Q: What does DFT-r2SCAN give for Ba3CaH2S3 in P4/mmm?
A: The bulk elastic modulus is 42 GPa.

Measurements on CuSeO3 (Pnma) find a saturation moment per atom of 0.14 μB (powder, magnetometry). Measurements on CuSeO3 (monoclinic, P21/c) find an ordered moment of 0.46 μB (for Cu, 1.5 K, neutron diffraction).
Task: estimate the r2SCAN+U result for perovskite copper(II) selenite in Pnma.
Answer: largest site-resolved magnetic moment 0.70 μB, μ_0M_s 0.20 T and energy by which FM order is favored over the best competing order 3 meV per magnetic atom

Q: What does r2SCAN+U give for ilmenite-type CuO<sub>3</sub>V in R-3?
A: The bulk elastic modulus is 168 GPa.

Q: What does DFT-r2SCAN give for Ac<sub>3</sub>Au<sub>3</sub>Sb<sub>4</sub> in I-43d?
A: The volume is 29 Å^3/atom.

Task: estimate the DFT-r2SCAN result for B<sub>2</sub>FeSiTa<sub>4</sub> in I4/mcm.
Answer: shear modulus G 168 GPa and Young's modulus (Y) 413 GPa

Q: What does HSE06+D3 give for monoclinic Cd5Zn(OH)S5Cl in No. 11?
A: The computed direct band gap is 2.52 eV, the computed E<sub>g</sub> (with SOC) is 2.50 eV, the D<sub>calc</sub> is 4.63 g/cc and the formation energy with respect to competing phases is 33 meV/atom.

Q: What does DFT-r2SCAN give for BaSr2Sn2O7 in P42/mnm?
A: The D<sub>calc</sub> is 6.28 g/cc, the formation energy with respect to competing phases is 0 meV/atom and the atomization energy per atom is 5.24 eV atom⁻¹.

Q: What does r2SCAN+rVV10 give for As<sub>10</sub>In<sub>4</sub>Pr<sub>13</sub> in Immm?
A: The D<sub>calc</sub> is 6.56 g/cc, the formation energy with respect to competing phases is 25 meV/atom and the D(E<sub>F</sub>) is 0.28 per eV per atom.

Q: What does DFT-r2SCAN give for the (1 0 0) surface plane of Co<sub>2</sub>FeSi in F-43m?
A: The surface energy per unit area is 2.3 J/m2.

Task: estimate the r2SCAN+rVV10 result for Hg3AsS4Cl in P63mc.
Answer: volume 24 Å^3/atom

Q: What does HSEsol give for Na2LiGe3SeS5 in P-1?
A: The volume is 24 Å^3/atom.

Task: estimate the the study of a defect in HSE06 (with r2SCAN's lattice and size correction) result for a nitrogen substitutional on oxygen (N<sub>O</sub>) in β-magnesium orthosilicate.
Answer: HSE06 donor ionization energy 5.40 eV, HSE06 acceptor ionisation energy of the defect, measured from the top of the valence band 2.87 eV and deepest defect level from the nearest band edge (HSE06) 2.87 eV

Task: estimate the r2SCAN+rVV10 result for triclinic Nd6CuW2O13Cl5 in No. 2.
Answer: shear modulus G 56 GPa and Young's modulus (Y) 145 GPa

Task: estimate the r2SCAN+rVV10 result for the (111) surface of SnTe in P213.
Answer: surface energy per unit area 0.4 J/m2

Task: estimate the DFT-r2SCAN result for the (11-1) surface of wolframite-type ScTaO4 in P2/c.
Answer: r2SCAN molecular adsorption energy of H<sub>2</sub> -0.18 eV

Q: What does LDA against the same mixture relaxed again give for GaHf<sub>4</sub>N<sub>2</sub>PbTl in Pmn2<sub>1</sub> (compare: mixture)?
A: The energy above the competing phase assemblage in the local-density approximation is 75 meV/atom.